Calculated properties

Crystal & Space group & System & Method & Remark & Cell volume per atom [Å3/atom] & measured \\
\hline
Sc2RuIn & P4/mmm & at 3 GPa & r2SCAN & - & 18.8 & Sc2RuIn (P4/mmm) at ambient pressure: volume = 19.23 Å³/atom (293 K, diffraction) \\
Au2AgZn & P4/mmm & - & HISS & - & 16.6 & - \\
Zn$_{2}$BeCaO$_{4}$ & I-42m & - & HSE06 & - & 11.0 & - \\
IrRhBaSi$_{2}$ & I-4m2 & - & PET-OMat-S (machine-learned potential) & - & 21.0 & - \\
Rh2In2Sn & P-3m1 & - & mBEEF & - & 18.9 & - \\
Sn$_{2}$Cd$_{2}$Sr & I4/mmm & - & PBEsol & - & 27.6 & - \\
HgCdSeTe & R3m & (0001)-plane biaxial strain: +3% & HSE06 & - & 33.4 & - \\
LuTi2Ga4 & I4/mmm & +3.6% uniaxial strain along [001] & vdW-DF2 & - & 19.3 & - \\
Cd$_{3}$BeSe$_{2}$Te$_{2}$ & Pmm2 & - & HSE06 & - & 28.6 & - \\
Ba3SrTa2O9 & P-3m1 & +1.2% biaxial strain in the (10-10) plane & PET-OMat-S (machine-learned potential) & - & 16.3 & unstrained Ba3SrTa2O9 (P63/mmc): volume = 16.34 Å³/atom (diffraction) \\
Mn$_{4}$Mg$_{4}$Si$_{3}$Ge & I4mm & +1.5% [110] uniaxial strain & TM & not the ground state; doubtful: the cell isn't fully relaxed & 15.4 & - \\
Ga$_{3}$In$_{2}$Ge & Pm & - & MACE-MPA-0 (machine-learned potential) & doubtful & 21.8 & - \\
half-Heusler BiNiY & F-43m & pressure: 8 GPa & PBEsol & - & 20.2 & - \\
Li2LaAlO4 & I-42m & - & r2SCAN & - & 11.2 & - \\
Ga$_{7}$NP$_{6}$ & R3m & - & PET-OMat-S (machine-learned potential) & - & 19.6 & - \\
AuCd$_{5}$Pd$_{2}$ & Cmmm & - & r2SCAN & - & 18.2 & - \\
rocksaline MoMgN$_{2}$ & - & pressure: 3 GPa & PET-OMAD-S (machine-learned potential) & - & 9.5 & MoMgN2 (P63/mmc) at ambient pressure: volume = 9.68 Å³/atom (298 K, diffraction) \\
Cu$_{2}$GeSSe$_{2}$ & Cmc2$_{1}$ & (010)-plane biaxial strain: +2.4% & PBEsol & - & 20.6 & - \\
CuPtZr$_{4}$ & Cmmm & - & HSE06 & - & 19.8 & - \\
Ti$_{3}$HfN$_{2}$ & Imma & - & LDA & - & 12.6 & - \\
Sn$_{2}$InPd$_{3}$ & Cmmm & - & r2SCAN & - & 20.4 & - \\
Cr$_{7}$Ge & Pm-3 & (001)-plane biaxial strain: -0.5% & r2SCAN & - & 11.6 & - \\
NbVNi2 & Imma & - & r2SCAN & - & 13.1 & - \\
Mg4SnTe5 & I4/mmm & - & HSE06 & - & 27.4 & - \\